First-principles data

[r2SCAN] ScBC2 (space group Amm2): volume = 9 Å³/atom
[PBE] La5Sn3 (space group P63/mcm): volume = 35 Å³/atom
[r2SCAN] Y3Ni2Ge3Si (space group Amm2): volume = 19 Å³/atom
[r2SCAN+U] Ba2Co2O5 (space group C2/c): volume = 15 Å³/atom
[r2SCAN] Li2CdSiO4 (space group Pmn21): volume = 11 Å³/atom; vs expt.: Li2CdSiO4 (Pnma): volume 11.11 Å³/atom (diffraction)
[r2SCAN] technetium dioxide (space group Pbcn): volume = 10 Å³/atom
[r2SCAN] K2SnTe5 (space group I4/mcm): volume = 36 Å³/atom
[HSEsol] PbSnS2 (space group Pmc21): volume = 25 Å³/atom
[r2SCAN] Sc3Pd2Au5Zn4 (space group R-3m): volume = 17 Å³/atom
[r2SCAN] Ta2BeB6 (space group P6/mmm), spin polarisation off: volume = 9 Å³/atom
[r2SCAN+U] goethite (ferric oxyhydroxide) (space group Pnma): volume = 9 Å³/atom; vs expt.: volume 8.63 Å³/atom (273 K, diffraction)
[r2SCAN] YNi2Be3 (space group P6/mmm): volume = 12 Å³/atom
[r2SCAN+rVV10] L21 MgNi2Sb: volume = 14 Å³/atom; vs expt.: volume 13.84 Å³/atom (diffraction)
[r2SCAN] K2CrH2O (space group Immm): volume = 17 Å³/atom
[r2SCAN] BaSiB2O6 (space group P32): volume = 11 Å³/atom
[r2SCAN] Tl3AuTeO5 (space group P-1): volume = 18 Å³/atom
[r2SCAN+U] Li3Ni2RuO6 (space group C2): volume = 9 Å³/atom
[r2SCAN] Li2SrGeSe4 (space group I-42m): volume = 24 Å³/atom
[PBE] MnPt3Ge (space group P4/nmm): volume = 16 Å³/atom
[PBE] TiGeSi (space group Cmcm): volume = 15 Å³/atom
[r2SCANh] Na3GaGeO5 (space group P212121): volume = 13 Å³/atom
[PBE] GdPt2BeSi (space group I4mm): volume = 16 Å³/atom
[r2SCAN] RbAl2F6 (space group R-3m): volume = 14 Å³/atom
[r2SCAN+U] Li2NiF5 (space group Cm): volume = 10 Å³/atom
[r2SCAN+U] RhVF6 (space group R-3): volume = 12 Å³/atom
[HSE06] Ag2HfF6 (space group P-3m1): volume = 16 Å³/atom
[PBE0] SrSnF6 (space group Fm-3m): volume = 21 Å³/atom
[r2SCAN+U+rVV10] K3FeCl5 (space group C2/c): volume = 25 Å³/atom
[r2SCAN+U] Li2NiGaO4 (space group P-1): volume = 9 Å³/atom
[PBE] K4BaTe3 (space group I4/mcm): volume = 41 Å³/atom
[r2SCAN+D4] NH4PCl4 (space group C2/m): volume = 18 Å³/atom
[r2SCAN] Tl2PbTeBr2 (space group I4/mmm): volume = 36 Å³/atom